SevenNet-l3i5 (machine-learned potential) predicts that Ag2InGa (space group P4/mmm) (remark: without LO-TO splitting) has an ω_max(Γ) of 113 cm⁻¹.
HISS+SOC predicts that Ag4NaCl5 (space group I4/mmm, #139) (+0.75% uniaxial strain along [001]) has an average volume per atom of 21.9 Å^3/atom.
GGA-PBEsol gives PtPdW (space group Cmcm, #63) (on the lattice of WPdNi) (remark: without LO-TO splitting) an ω_max(Γ) of 299 cm⁻¹.
GW (G₀W₀@r2SCAN) predicts that Zn2MgO3 (space group I4/mmm, #139) (at 6 GPa) has a calculated electronic band gap of 3.81 eV. Measurements on Zn2MgO3 (alloy, P63mc) find a band gap of 3.99 eV (film, optical transmission).
r2SCAN-L predicts that L10 PtV (+2% biaxial strain in the (001) plane) has an average volume per atom of 14.6 Å^3/atom. In the lab, unstrained PtV (P4/mmm) shows a volume of 14.08 Å³/atom (diffraction).
r²SCAN predicts that WTa3Hf2C6 (space group P-3m1, #164) has an average volume per atom of 11.4 Å^3/atom.
HSE predicts that SnMg2Se4 (space group I-42m, #121) has a softest optical mode frequency at q = 0 (negative if unstable) of 68.16 cm⁻¹.
HISS predicts that Rh3V2Mg (space group P4/mmm, #123) has a calculated electronic band gap of 0.00 eV.
r²SCAN gives Zr4HfRu (space group P4/mmm) a crystallographic density D_x of 8.464 g/cm3, a ⟨d_NN⟩ of 2.989 Å, a cell length a of 3.263 Å, a c lattice constant of 11.88 Å and an average Zr-site bond length (first coordination sphere) of 3.141 Å.
GGA-PBEsol gives Li2O (space group Fm-3m) (-1% uniaxial strain along [001]) a softest optical mode frequency at q = 0 (negative if unstable) of 456.6 cm⁻¹, a Tr(κ_L)/3 at room temperature of 22.01 W/m-K, a basal-plane (⊥ c) lattice thermal conductivity at room temperature of 22.25 W/m-K, a phonon thermal conductivity along the c-axis at room temperature of 21.52 W/m-K and an isotropic average of the lattice thermal conductivity tensor at room temperature in the absence of isotopic disorder of 22.79 W/m-K.
AM05 gives W5Ta (space group Cmmm, #65) (-3.6% uniaxial strain along [001]) an electronic DOS in a window of about ±0.2 eV centered on the Fermi energy of 0.361 states/eV per atom.
r²SCAN gives YCO3F (space group P-62m, #189) a heat of formation of -2.90 eV per atom.
r²SCAN predicts that ordered HgS0.8Te0.2 (space group I-4, #82) has a crystallographic density D_x of 7.546 g/cm3, a ⟨d_NN⟩ of 2.583 Å, a cell length a of 9.552 Å, a c lattice constant of 6.072 Å and a mean Hg-site bond distance (CN = 4) of 2.626 Å.
HSE predicts that AgNiTe (space group F-43m, #216) has an electronic DOS in a window of about ±0.2 eV centered on the Fermi energy of 0.458 states/eV per atom and a mean Fermi velocity ⟨v_F⟩ of 7.063 10⁵ m/s.
DFT-LDA gives Sc3YC2Se2 (space group P3m1, #156) (on the lattice of YSc3C2S2) an electronic DOS in a window of about ±0.2 eV centered on the Fermi energy of 0.105 states/eV per atom.
DFT-LDA predicts that Mg3AsCl3 (space group Pm-3m, #221) has an electron band mass of 0.32 m_0.